Computed values

Hg₃S₂Se in P31m
functional: PET-OMat-S (machine-learned potential)
shear modulus (Hill average): 15.10 GPa
Young's modulus (Hill average): 40.79 GPa
elastic constant C11: 65.70 GPa
elastic constant C12: 37.77 GPa
elastic constant C13: 31.09 GPa
elastic constant C33: 78.34 GPa

AuInTe2 in P3m1
functional: DFT (PBE)
volume: 34.8 Å³ per atom

wurtzite AlSb, at 0.5 GPa
functional: MACE-MPA-0 (machine-learned potential)
bulk modulus: 54 GPa
experiment: AlSb (4-coordinated, F-43m) at ambient pressure: bulk modulus 57.3 GPa

Cu₃InO₂ in R3̄m
functional: DFT (PBEsol)
formation energy: -0.40 eV per atom

SnO₂ in Fddd
functional: SevenNet-0 (machine-learned potential)
volume: 23.5 Å³ per atom
experiment: SnO2 (P42/mnm): volume 11.91 Å³/atom (diffraction)

WNi in R-3m
functional: EAM (force field)
shear modulus (Hill average): 29.97 GPa
Young's modulus (Hill average): 83.75 GPa
elastic constant C11: 220.5 GPa
elastic constant C12: 114.3 GPa
elastic constant C13: 80.45 GPa
elastic constant C33: 233.4 GPa

La3YMn4Si4 in P4mm
functional: DFT (PBE)
magnetic moment: 0.64 μB per atom

ScGaN2 in R-3m
functional: DFT-LDA
calculated smallest direct gap: 2.786 eV

AlSbO₄ in P3₂21
functional: mBJ
calculated band gap: 4.87 eV

BiNa₂SbO₆ in R3, +1% biaxial strain in the (0001) plane
functional: DFT (PBE)
remark: doubtful
hole mass (harmonic mean over directions): 5.994 m_e

Sc₂BeP₂S in P6̄m2
functional: r2SCAN meta-GGA
hole mass (harmonic mean over directions): 0.426 m_e

ordered GaTe₀.₅Se₀.₃₇₅S₀.₁₂₅ in P3m1
functional: r2SCAN+D3(BJ)
lattice constant a: 3.901 Å
lattice constant c: 32.70 Å
density: 5.152 g/cm³
mean distance to the nearest neighbour: 2.488 Å

ordered Ge₀.₉₃₇₅Si₀.₀₆₂₅ in Pm, at 3 GPa
functional: DFT (PBEsol)
remark: doubtful: the gap is so narrow that the bands may be crossed or inverted
calculated smallest direct gap: 0.090 eV

SiZr₂NbO₈ in P4̄m2
functional: DFT (PBE)
density of states within about 0.4 eV of the Fermi level: 0.222 states/eV per atom

ordered Hf₀.₅Ti₀.₅O₂ in P2₁, -2.25% biaxial strain in the (001) plane
functional: DFT (PBEsol)
longest distance from Hf to its first shell of neighbours: 2.224 Å

Ag₄NaSb₂ in R3̄m
functional: DFT (PBEsol)
formation energy: -0.08 eV per atom